| crystal | space group | system | method | remark | result | experiment |
|---|---|---|---|---|---|---|
| cadmium orthostannate | C2/m | - | DFT-r2SCAN | - | calculated bandgap 1.03 eV | - |
| Ga2Sb2TeS3Se2 | P1 | - | DFT-HSE06 | - | calculated E_g (direct) 2.146 eV | - |
| Si2Sb2Te5Se | P1 | - | optB86b-vdW | - | E_mix (ref. SiSbTe3 and SiSbSe3, both R-3) 3.072 meV atom⁻¹ | - |
| NaSnS2 | R-3m | - | DFT-r2SCAN | - | enthalpy of formation -0.83 eV per atom | - |
| PbCd3S4 | Cm | (100) plane strained biaxially by +3%, remaining dimensions unchanged | r2SCANh | - | calculated E_g (direct) 2.516 eV | - |
| CdHg3Zn4Te8 | P3m1 | - | Stillinger-Weber (force field) | without LO-TO splitting | highest-frequency Γ mode without LO–TO splitting 269 cm^-1 | - |
| MgSiAsP | I212121 | - | MACE-MPA-0 (machine-learned potential) | - | bulk modulus K 76 GPa | - |
| TaV | P4/mmm | m/n superlattice, m = 3, n = 3 | DFT-PBEsol | - | ρ × λ parallel to the c axis 7.487 10⁻¹⁶ Ω m² | - |
| NaAlSe2 | I4/mcm | - | DFT (LDA) | - | cell volume per atom 21.4 Å³/atom | NaAlSe2 (C2/c): volume = 24.88 Å³/atom (diffraction) |
| WMo2S2Se4 | Cm | +2.4% uniaxial strain along [010] | optB88-vdW | - | strain energy per atom 5.851 meV atom⁻¹; σ (uniaxial, tension positive) 3.742 GPa | - |
| Na3In3Se2S4 | C2/m | - | r2SCAN+rVV10 | doubtful | m_e* 0.49 m₀ | - |
| Au3SbSeTe3 | R3m | - | DFT (LDA) | - | density of states N(E) averaged over approximately E_F ± 0.2 eV 0.572 states/eV per atom | - |
| ScGa2AlO6 | C2/m | - | DFT-PBEsol | - | m_e* 0.34 m₀ | - |
| Ta3TeS | Cmcm | - | DFT (LDA) | - | density of states N(E) averaged over approximately E_F ± 0.4 eV 0.600 states/eV per atom | - |
| GeSi7C2 | R3m | -2% biaxial strain in the (0001) plane | PET-MAD-S 1.6 (machine-learned potential) | - | frequency of the lowest Γ-point optical mode (negative values denote imaginary frequencies) 80.92 cm^-1 | - |
| InCdBiBr6 | P312 | - | PET-OMAD-S (machine-learned potential) | - | cell volume per atom 34.9 Å³/atom | - |
| AgTlS2 | P-4m2 | - | DFT-r2SCAN | - | density 6.082 g/cm³; average nearest-neighbor distance 2.546 angstrom; length of lattice vector a 4.134 angstrom; cell parameter along the c axis 6.012 angstrom; average of the 4 shortest interatomic distances from the Tl site 2.575 angstrom | - |
| BaCaAu2Ag2 | P-3m1 | at 4 GPa | DFT-PBEsol | - | frequency of the lowest Γ-point optical mode (negative values denote imaginary frequencies) 53.42 cm^-1 | - |
| Hf2WAg | P4/mmm | - | DFT-HSE06 | - | density of states N(E) averaged over approximately E_F ± 0.2 eV 0.611 states/eV per atom; mean magnitude of the group velocity on the Fermi surface 4.905 10⁵ m/s | - |
| Ba2MgAu | P3m1 | - | rSCAN | - | enthalpy of formation -0.36 eV per atom | - |
| Ge3N4 | P31c | +1.2% biaxial strain in the (11-20) plane | DFT (LDA) | doubtful: the cell isn't fully relaxed | strain energy per atom 3.879 meV atom⁻¹; half-trace of the in-plane stress tensor (compression negative) 4.252 GPa | - |
| KIrSe2 | R-3m | - | BLYP | - | m_e* 0.37 m₀ | - |
| CsRb3Ni2O4 | Amm2 | - | DFT-HSE06 | - | calculated bandgap 3.82 eV | - |
| InGaAl2N4 | P-42m | - | vdW-DF | - | cell volume per atom 12.6 Å³/atom | - |